Calculated properties

O8 Si2 Sr3 V1 in P-3m1, trigonal was studied in r²SCAN, where its lattice constant a equals 5.465 Å and its lattice constant c equals 6.977 Å.
Gallium incorporated on the boron sublattice in Pd13B2 (palladium boride) in P-1, triclinic (1/4 substitution) was studied in r²SCAN, where its lattice constant a equals 4.959 Å, its lattice constant b equals 6.432 Å, its lattice constant c equals 7.576 Å, its mean distance from the doped site to its 6 nearest neighbours equals 2.401 Å and its change in volume per atom equals 2.832 %.
Within r²SCAN, SrAg2AlSe4 (strontium silver aluminum selenide) in I222, orthorhombic is found to have a lattice constant a of 7.049 Å, a lattice constant b of 7.124 Å, a lattice constant c of 7.873 Å, a density of 5.429 g/cm³, a mean distance to the nearest neighbour of 2.545 Å and a shortest distance between two atoms of 2.387 Å.
In the lab, Mg2V2O7 (phase not stated) shows a density of 3.1 g/cm³ (298 K). Within HSE, Mg2V2O7 (magnesium vanadium oxide) in C2/m, monoclinic is found to have a lattice constant a of 6.435 Å, a lattice constant b of 8.593 Å, a lattice constant c of 4.923 Å, a density of 3.287 g/cm³, a mean distance to the nearest neighbour of 1.762 Å and a β of the conventional cell of 103.1 °.
When Ca5As3 (P63/mcm) is measured, a = 8.43, c = 6.75 Å (Mn5Si3 type, X-ray diffraction). Within r²SCAN, Ca5As3 (calcium arsenide) in P63/mcm, hexagonal is found to have a lattice constant a of 8.507 Å and a lattice constant c of 6.790 Å.
MnCrAlO4 spinel in Imma, orthorhombic was studied in r²SCAN, where its lattice constant a equals 5.779 Å, its lattice constant b equals 5.957 Å and its lattice constant c equals 8.304 Å.
Experimentally, SrAgP (P63/mmc) has a = 4.409 Å (X-ray diffraction). SrAgP in P63/mmc was studied in r²SCAN, where its lattice constant a equals 4.407 Å and its lattice constant c equals 8.316 Å.
Within r²SCAN, gallium incorporated on the cadmium sublattice in Cd1 Hg3 S1 Te3 in Pmm2, orthorhombic (1/4 substitution) is found to have a lattice constant a of 4.497 Å, a lattice constant b of 4.590 Å, a lattice constant c of 12.71 Å, a mean distance from the doped site to its 4 nearest neighbours of 2.508 Å and a change in volume per atom of -0.334 %.
Tellurium incorporated on the arsenic sublattice (site 2 of 2) in As2 Ga3 Sb1 in P31m, trigonal (1/12 substitution) was studied in r²SCAN, where its lattice constant a equals 7.183 Å, its lattice constant c equals 6.783 Å, its mean distance from the doped site to its 4 nearest neighbours equals 2.741 Å and its change in volume per atom equals 2.338 %.
As measured, Ge1 I2 (P63mc) has c = 13.33 Å (Cd(OH)Cl type (C27)). Ge1 I2 in P63mc, hexagonal was studied in r2SCAN+rVV10, where its lattice constant a equals 4.221 Å and its lattice constant c equals 13.82 Å.
Sr2PdGa3 in P-6m2 was studied in r²SCAN, where its lattice constant a equals 4.329 Å and its lattice constant c equals 9.356 Å.
Niobium incorporated on the scandium sublattice (next to 10 Al and 3 Cu) in Sc-Pd-Cu-Al compound Sc2PdCuAl4 in Amm2, orthorhombic (1/8 substitution) was studied in r²SCAN, where its lattice constant a equals 6.598 Å, its lattice constant b equals 4.133 Å, its lattice constant c equals 9.704 Å, its mean distance from the doped site to its 13 nearest neighbours equals 2.982 Å and its change in volume per atom equals -1.257 %.
Within r²SCAN, C2 N4 Ti3 Zr3 in Pmm2, orthorhombic is found to have a lattice constant a of 3.153 Å, a lattice constant b of 4.478 Å and a lattice constant c of 9.474 Å.
MgZnAl in P-62m was studied in r²SCAN, where its lattice constant a equals 6.781 Å and its lattice constant c equals 3.949 Å.
Arsenic incorporated on the sulfur sublattice in C1 S1 Sc2 in P63/mmc, hexagonal (1/8 substitution) was studied in r²SCAN, where its lattice constant a equals 3.449 Å, its lattice constant c equals 12.01 Å, its mean distance from the doped site to its 6 nearest neighbours equals 2.691 Å and its change in volume per atom equals 0.810 %.
Within r²SCAN, gold incorporated on the palladium sublattice (12-fold site) in ZrPd7As2 (zirconium palladium arsenide) in Fmmm, orthorhombic (1/21 substitution) is found to have a lattice constant a of 5.779 Å, a lattice constant b of 5.783 Å, a lattice constant c of 19.89 Å, a mean distance from the doped site to its 12 nearest neighbours of 2.866 Å and a change in volume per atom of 0.732 %.
Experimentally, CuInTe2 (chalcopyrite, I-42d) has a density of 6.1 g/cm³. CuInTe2 (copper indium telluride) in R3m, rhombohedral was studied in r²SCAN, where its lattice constant a equals 4.392 Å, its lattice constant c equals 21.75 Å, its density equals 5.944 g/cm³, its mean distance to the nearest neighbour equals 2.645 Å and its mean distance from Cu to its 4 nearest neighbours equals 2.606 Å.
In the lab, TaTe2 (C2/m) shows a = 14.76, b = 3.63, c = 9.32 Å (X-ray diffraction at room temperature, on the paper's own axes). 1T'-TaTe2 in C2/m, monoclinic was studied in r2SCAN+D3(BJ), where its lattice constant a equals 14.81 Å, its lattice constant b equals 3.660 Å and its lattice constant c equals 9.452 Å.
Strontium incorporated on the potassium sublattice in K2ScRuO6 (potassium scandium ruthenium oxide) in Fm-3m, cubic (1/8 substitution) was studied in r²SCAN, where its lattice constant a equals 7.951 Å, its mean distance from the doped site to its 12 nearest neighbours equals 2.764 Å and its change in volume per atom equals -0.032 %.
Experiment gives Bi2 Ge1 Te4 (R-3m) a = 4.322 Å (trigonal). Bi2 Ge1 Te4 in R-3m, rhombohedral was studied in r2SCAN+rVV10, where its lattice constant a equals 4.331 Å and its lattice constant c equals 42.05 Å.
the Y-Ag-Al compound Y4AgAl3 in P4/mmm, tetragonal was studied in r²SCAN, where its lattice constant a equals 3.588 Å, its lattice constant c equals 14.67 Å, its density equals 4.789 g/cm³, its mean distance to the nearest neighbour equals 3.125 Å and its shortest distance between two atoms equals 3.122 Å.
the Cu-Au-Sn compound CuAuSn in I4/mmm, tetragonal was studied in r²SCAN, where its lattice constant a equals 4.121 Å and its lattice constant c equals 12.78 Å.
Within r²SCAN, Hf2TaNbC4 (hafnium tantalum niobium carbide) in R-3m, rhombohedral is found to have a lattice constant a of 3.213 Å and a lattice constant c of 31.58 Å.
In the lab, CaHCl (P4/nmm) shows a = 3.844 Å (powder, Guinier X-ray diffraction). PbFCl-type CaHCl in P4/nmm was studied in r²SCAN, where its lattice constant a equals 3.808 Å and its lattice constant c equals 6.904 Å.